Simulation summary

1. IrPt3Si4 (space group Pm, No. 6): r²SCAN mean density of states in a window of roughly ±0.2 eV centred on E_F 0.226 states/eV per atom
2. indium monoarsenide, biaxially strained by -1% in the (001) plane: GGA-PBEsol (remark: doubtful: the smearing may have much effect on the result; without LO-TO splitting) highest phonon wavenumber at q = 0 (without LO–TO splitting) 211 cm⁻¹ [measured: unstrained InAs (zincblende, F-43m): highest zone-centre phonon 217.4 cm⁻¹ (300 K, polarized micro-Raman)]
3. GaFeMnAs (space group P2_1, No. 4), +2.25% equibiaxial strain in (010), other strain components zero: r²SCAN magnetic moment 1.1 μ_B/atom
4. trimolybdenum heptaantimonide (space group Im-3m, No. 229), +1.5% strain applied along the [111] axis: GGA-PBEsol mean density of states in a window of roughly ±0.4 eV centred on E_F 0.839 states/eV per atom, E_strain 2.566 meV per atom, uniaxial normal stress (compression negative) 2.577 GPa
5. stishovite (SiO2) (space group P42/mnm): r²SCAN effective mass of electrons 0.44 m_0 [measured: SiO2 (amorphous): electron mass 0.5 m_e (film, tunnelling effective mass, thermally grown thin oxide, Fowler-Nordheim tunnelling)]
6. NiCo2Si6 (space group I4/mmm, No. 139), biaxially strained by +2% in the (001) plane: r²SCAN mean density of states in a window of roughly ±0.2 eV centred on E_F 0.228 states/eV per atom
7. Zn4Cd4STe7 (space group Cm, No. 8), biaxially strained by -1% in the (100) plane: MACE-MPA-0+D3(BJ) (machine-learned potential) volume per atom 30 Å³/atom
8. K2CO3 (space group P63/mmc): HSE06@PBE computed smallest direct gap 5.309 eV
9. MgHgSe2 (space group P3m1, No. 156), P3m1 chemical order, 38% hetero-pairs: GGA-PBEsol ΔE relative to the P63mc configuration -4.168 meV per atom
10. wurtzite ZnS (space group P63mc), -3% uniaxial strain along [1-100]: GGA-PBE computed smallest direct gap 1.999 eV [measured: unstrained ZnS (2H, P63mc): band gap 3.91 eV (2 K, gap at Gamma)]
11. CuMg5O6 (space group Cm, No. 8): GGA-PBEsol maximum spin magnetic moment on a single atom 0.593 μ_B
12. Hg2SSe (space group R3m, No. 160): Stillinger-Weber (force field) volume per atom 27 Å³/atom
13. nickel (space group P6/mmm, No. 191): GGA-PBEsol volume per atom 11 Å³/atom [measured: Ni (Fm-3m): volume 10.94 Å³/atom (diffraction)]
14. AlGa2InSe6 (space group Cm, No. 8): GGA-PBEsol computed band gap 0.4 eV
15. Fe2LuO4 (space group C2/m, No. 12), biaxially strained by -2% in the (001) plane: PW91 (remark: doubtful) mean density of states in a window of roughly ±0.4 eV centred on E_F 0.524 states/eV per atom
16. Hf2MgO5 (space group Cmcm, No. 63), fixed MgTi2O5 cell: GGA-PBE effective mass of electrons 1.23 m_0
17. Ca (space group I4/mmm): GGA-PBEsol a-axis lattice constant 4.427 Å, c lattice constant 4.124 Å, ρ_calc 1.647 g/cm³, average nearest-neighbor distance ⟨d_NN⟩ 3.748 Å, shortest distance between calcium and a neighbouring atom 3.748 Å [measured: Ca (Fm-3m): density 1.54 g/cm³ (given as relative density)]
18. ZnCoTe2 (space group P-4m2, No. 115): WC (remark: doubtful: it includes the strain energy of another functional's geometry) formation energy per atom 0.1 eV per atom
19. NbVSe4 (space group Cmmm, No. 65): DFT-LDA (remark: doubtful: it includes the strain energy of another functional's geometry) formation energy per atom -0.6 eV per atom
20. GeSi5N8 (space group Pm, No. 6), biaxially strained by -1.5% in the (001) plane: GGA-PBE (remark: doubtful) E_strain 6.992 meV per atom
21. Bi3SbS6, free-standing 2D crystal: GGA-PBE formation energy per atom -0.3 eV per atom
22. MnCdO2 (space group R-3m, No. 166), biaxially strained by +1.2% in the (0001) plane: AM05 avg. Fermi velocity v_F 2.450 10⁵ m/s, maximum spin magnetic moment on a single atom 4.131 μ_B
23. Sn2InAg (space group C2/m, No. 12): r²SCAN mean density of states in a window of roughly ±0.2 eV centred on E_F 0.413 states/eV per atom, avg. Fermi velocity v_F 10.60 10⁵ m/s
24. WMo3Te8 (space group P-6m2): r2SCAN+rVV10 formation energy per atom -0.3 eV per atom
25. SnCo3PtS2 (space group R-3m, No. 166): MACE-MPA-0 (machine-learned potential) volume per atom 15 Å³/atom
26. ZrHfN2 (space group P4/nmm, No. 129): GGA-PBE mean density of states in a window of roughly ±0.2 eV centred on E_F 0.313 states/eV per atom
27. Ti2CaBaO6 (space group P4mm, No. 99): MACE-MPA-0 (machine-learned potential) min. optical phonon freq. at Γ (imag. as negative) 112.6 cm⁻¹
28. Sn2GeSi5 (space group Cm, No. 8), +1.6% strain applied along the [001] axis: GFN1-xTB (tight binding) volume per atom 24 Å³/atom
29. AlGaN2 (space group P3m1, No. 156), biaxially strained by +3% in the (0001) plane: GGA-PBEsol static dielectric constant κ 10
30. yttrium platinum bismuth (space group F-43m, No. 216), biaxially strained by -1.5% in the (111) plane: PET-OMat-S (machine-learned potential) E_strain 5.825 meV per atom, mean in-plane normal stress in the tension-positive convention -2.523 GPa
31. CdSnCs2I6 (space group P4/m, No. 83), biaxially strained by +0.75% in the (100) plane: HSE06@PBE computed smallest direct gap 2.083 eV
32. Rb4Mg3NiF12 (space group Cmmm): r²SCAN maximum spin magnetic moment on a single atom 1.780 μ_B